LaSn2Pb (P4/mmm) was studied in DFT (PBE), where its crystal density equals 8.374 g cm⁻³, its mean nearest-neighbor separation equals 3.444 angstrom, its unit cell dimension a equals 4.877 angstrom, its lattice constant c equals 4.865 angstrom, its mean bond length at the Pb site for 12-fold coordination equals 3.446 angstrom and its mean bond length at the Sn site for 12-fold coordination equals 3.446 angstrom.

Within rev-vdW-DF2, Mg3PbO4 (I4mm, no. 107) is found to have a crystal density of 4.150 g cm⁻³, a mean nearest-neighbor separation of 2.036 angstrom, a unit cell dimension a of 5.642 angstrom, a lattice constant c of 8.651 angstrom, a mean bond length at the Pb site for 4-fold coordination of 2.330 angstrom and a mean bond length at the Mg site for 4-fold coordination of 2.004 angstrom.

Ti2NbMoSi8 (C222, no. 21) was studied in DFT (PBE), where its crystal density equals 4.981 g cm⁻³, its mean nearest-neighbor separation equals 2.532 angstrom, its unit cell dimension a equals 8.301 angstrom, its lattice parameter b equals 8.614 angstrom, its lattice constant c equals 4.748 angstrom and its mean bond length at the Mo site for 10-fold coordination equals 2.679 angstrom.

Within DFT (PBE), YZrCo6B4 (P6/mmm, no. 191) is found to have a crystal density of 7.529 g cm⁻³, a mean nearest-neighbor separation of 2.196 angstrom, a unit cell dimension a of 4.920 angstrom, a lattice constant c of 6.070 angstrom, a mean bond length at the Y site for 20-fold coordination of 2.899 angstrom and a mean bond length at the Zr site for 20-fold coordination of 2.881 angstrom.

In experiments on NiO (Fm-3m), the density is 6.72 g/cm³ (fcc). rock-salt nickel oxide was studied in DFT (PBE) (remark: not the ground state), where its crystal density equals 6.884 g cm⁻³.

Within DFT (PBEsol), strontium aluminum tantalate (Sr2AlTaO6) (P4/mcc, no. 124) is found to have a crystal density of 6.702 g cm⁻³, a mean nearest-neighbor separation of 2.086 angstrom, a unit cell dimension a of 5.472 angstrom, a lattice constant c of 7.929 angstrom and a mean bond length at the Al site for 6-fold coordination of 1.941 angstrom.

Within DFT (PBEsol), L12 Co3Pd is found to have a crystal density of 10.18 g cm⁻³, a mean nearest-neighbor separation of 2.537 angstrom, a unit cell dimension a of 3.588 angstrom, a mean bond length at the Pd site for 12-fold coordination of 2.537 angstrom and a mean bond length at the Co site for 12-fold coordination of 2.537 angstrom.

Within DFT (r2SCAN), Ta10NbV (C2/m, no. 12) is found to have a crystal density of 15.24 g cm⁻³, a mean nearest-neighbor separation of 2.810 angstrom, a unit cell dimension a of 5.692 angstrom, a lattice parameter b of 9.287 angstrom, a lattice constant c of 8.538 angstrom and a β (conventional cell) of 109.4 degrees.

TlGaSeS (Fmmm, no. 69) was studied in DFT (PBEsol), where its crystal density equals 6.625 g cm⁻³, its mean nearest-neighbor separation equals 2.550 angstrom, its unit cell dimension a equals 6.289 angstrom, its lattice parameter b equals 10.94 angstrom and its lattice constant c equals 11.22 angstrom.

B4PN3 (Cm, no. 8) was studied in DFT-LDA, where its crystal density equals 3.393 g cm⁻³, its mean nearest-neighbor separation equals 1.614 angstrom, its unit cell dimension a equals 10.14 angstrom, its lattice parameter b equals 2.684 angstrom, its lattice constant c equals 4.713 angstrom and its β (conventional cell) equals 117.5 degrees.

Within DFT (PBE), LiKF2 (I-42d, no. 122) is found to have a crystal density of 2.352 g cm⁻³, a mean nearest-neighbor separation of 2.079 angstrom, a unit cell dimension a of 5.736 angstrom, a lattice constant c of 7.213 angstrom and a mean bond length at the K site for 4-fold coordination of 2.638 angstrom.

Hf2SnGeO8 (Pm) was studied in DFT-LDA, where its crystal density equals 8.668 g cm⁻³, its mean nearest-neighbor separation equals 1.944 angstrom, its unit cell dimension a equals 5.836 angstrom, its lattice parameter b equals 3.452 angstrom, its lattice constant c equals 6.985 angstrom and its β (conventional cell) equals 113.0 degrees.

Experimentally, BaMnO3 (P63/mmc) has a = 5.638, c = 9.224 Å (4H). Experimentally, BaMnO3 (β, hexagonal, P63/mmc) has a density of 6.11 g/cm³ (X-ray density). 4H-barium manganite was studied in DFT (PBE) (remark: not the ground state), where its crystal density equals 6.052 g cm⁻³, its mean nearest-neighbor separation equals 2.119 angstrom, its unit cell dimension a equals 5.714 angstrom, its lattice constant c equals 9.327 angstrom and its mean bond length at the Ba site for 12-fold coordination equals 2.891 angstrom.

In3AlN4 (Cm, no. 8) was studied in DFT (PBE), where its crystal density equals 6.111 g cm⁻³, its mean nearest-neighbor separation equals 2.037 angstrom, its unit cell dimension a equals 12.70 angstrom, its lattice parameter b equals 3.449 angstrom, its lattice constant c equals 5.996 angstrom and its β (conventional cell) equals 117.8 degrees.

Within DFT (PBE), Ba2ZnPBi (Ima2, no. 46) is found to have a crystal density of 5.712 g cm⁻³, a mean nearest-neighbor separation of 2.927 angstrom, a unit cell dimension a of 6.848 angstrom, a lattice parameter b of 7.097 angstrom, a lattice constant c of 13.88 angstrom and a mean bond length at the P site for 2-fold coordination of 2.504 angstrom.

Cs2SBr3I3 (R3m, no. 160) was studied in DFT (PBEsol), where its crystal density equals 4.655 g cm⁻³, its mean nearest-neighbor separation equals 2.876 angstrom, its unit cell dimension a equals 7.765 angstrom, its lattice constant c equals 18.82 angstrom and its mean bond length at the Cs site for 12-fold coordination equals 3.872 angstrom.

In the lab, AlPO4 (C2221) shows a density of 2.28 g/cm³ (orthorhombic (pseudotetragonal), calculated from X-ray cell) and a = 7.084, b = 7.082, c = 6.999 Å (powder, on the paper's own axes). low-cristobalite AlPO4 (C2221) was studied in DFT (PBEsol), where its crystal density equals 2.218 g cm⁻³, its mean nearest-neighbor separation equals 1.569 angstrom, its unit cell dimension a equals 7.170 angstrom, its lattice parameter b equals 7.183 angstrom, its lattice constant c equals 7.091 angstrom and its mean bond length at the Al site for 4-fold coordination equals 1.743 angstrom.

Within PBE+D3(BJ), W2HfSnS8 (Pmm2, no. 25) is found to have a crystal density of 6.454 g cm⁻³, a mean nearest-neighbor separation of 2.447 angstrom, a unit cell dimension a of 3.311 angstrom, a lattice parameter b of 11.91 angstrom, a lattice constant c of 6.011 angstrom and a mean bond length at the Sn site for 6-fold coordination of 2.608 angstrom.

Within DFT (PBE), GeSn2N4 (R3m, no. 160) is found to have a crystal density of 6.927 g cm⁻³, a mean nearest-neighbor separation of 2.038 angstrom, a unit cell dimension a of 6.295 angstrom, a lattice constant c of 15.34 angstrom and a mean bond length at the Sn site for 4-fold coordination of 2.148 angstrom.

Li9Sb2As (Cmcm, no. 63) was studied in DFT (PBEsol), where its crystal density equals 2.885 g cm⁻³, its mean nearest-neighbor separation equals 2.606 angstrom, its unit cell dimension a equals 13.66 angstrom, its lattice parameter b equals 7.901 angstrom, its lattice constant c equals 8.122 angstrom and its mean bond length at the Sb site for 11-fold coordination equals 2.849 angstrom.

Within DFT (r2SCAN), Al5InN2P4 (Pm) is found to have a crystal density of 3.173 g cm⁻³, a mean nearest-neighbor separation of 2.115 angstrom, a unit cell dimension a of 6.351 angstrom, a lattice parameter b of 3.674 angstrom, a lattice constant c of 9.007 angstrom and a β (conventional cell) of 90.14 degrees.

Within DFT (PBEsol), Zn2Ni2TiSiO8 (Imm2, no. 44) is found to have a crystal density of 5.409 g cm⁻³, a mean nearest-neighbor separation of 1.828 angstrom, a unit cell dimension a of 5.794 angstrom, a lattice parameter b of 5.823 angstrom, a lattice constant c of 8.226 angstrom and a mean bond length at the Ni site for 6-fold coordination of 2.059 angstrom.

Mg4SeSTe2 (Pm, no. 6) was studied in DFT (PBEsol), where its crystal density equals 3.389 g cm⁻³, its mean nearest-neighbor separation equals 2.568 angstrom, its unit cell dimension a equals 6.943 angstrom, its lattice parameter b equals 4.317 angstrom, its lattice constant c equals 7.576 angstrom and its β (conventional cell) equals 90.07 degrees.

Zn4SeS3 (P-43m, no. 215) was studied in DFT (PBEsol), where its crystal density equals 4.532 g cm⁻³, its mean nearest-neighbor separation equals 2.341 angstrom, its unit cell dimension a equals 5.429 angstrom and its mean bond length at the S site for 4-fold coordination equals 2.331 angstrom.

Li3Ga2 (R-3m, no. 166) was studied in DFT (PBEsol), where its crystal density equals 3.636 g cm⁻³.

Within DFT (PBE), Cs2Ni2PdSe4 (C2/m, no. 12) is found to have a crystal density of 5.052 g cm⁻³, a mean nearest-neighbor separation of 2.665 angstrom, a unit cell dimension a of 6.472 angstrom, a lattice parameter b of 15.18 angstrom, a lattice constant c of 6.187 angstrom and a β (conventional cell) of 119.4 degrees.

potassium bismuthate (KBiO3) (R-3, no. 148) was studied in DFT (PBE), where its crystal density equals 5.474 g cm⁻³, its mean nearest-neighbor separation equals 2.251 angstrom, its unit cell dimension a equals 5.788 angstrom, its lattice constant c equals 18.57 angstrom and its mean bond length at the Bi site for 6-fold coordination equals 2.162 angstrom.

Sc6TaNbO14 (C2) was studied in DFT (r2SCAN), where its crystal density equals 4.948 g cm⁻³, its mean nearest-neighbor separation equals 2.020 angstrom, its unit cell dimension a equals 10.03 angstrom, its lattice parameter b equals 7.241 angstrom, its lattice constant c equals 7.091 angstrom and its β (conventional cell) equals 90.08 degrees.

Within DFT (r2SCAN), KNaAg4S3 (Cm) is found to have a crystal density of 5.018 g cm⁻³, a mean nearest-neighbor separation of 2.630 angstrom, a unit cell dimension a of 16.95 angstrom, a lattice parameter b of 4.228 angstrom, a lattice constant c of 11.45 angstrom and a β (conventional cell) of 107.8 degrees.

InSc2AlO6 (R3, no. 146) was studied in DFT-LDA, where its crystal density equals 5.111 g cm⁻³, its mean nearest-neighbor separation equals 1.956 angstrom, its unit cell dimension a equals 5.162 angstrom, its lattice constant c equals 13.84 angstrom and its mean bond length at the Sc site for 6-fold coordination equals 2.094 angstrom.

Pd3Ru (Imm2, no. 44) was studied in DFT (PBEsol), where its crystal density equals 12.27 g cm⁻³, its mean nearest-neighbor separation equals 2.687 angstrom, its unit cell dimension a equals 2.708 angstrom, its lattice parameter b equals 8.871 angstrom, its lattice constant c equals 4.736 angstrom and its mean bond length at the Ru site for 12-fold coordination equals 2.713 angstrom.

Within DFT (PBEsol), Mg2TiGeO6 (R3, no. 146) is found to have a crystal density of 4.402 g cm⁻³, a mean nearest-neighbor separation of 1.903 angstrom, a unit cell dimension a of 5.017 angstrom, a lattice constant c of 13.76 angstrom, a mean bond length at the Ti site for 6-fold coordination of 1.975 angstrom and a mean bond length at the Ge site for 6-fold coordination of 1.923 angstrom.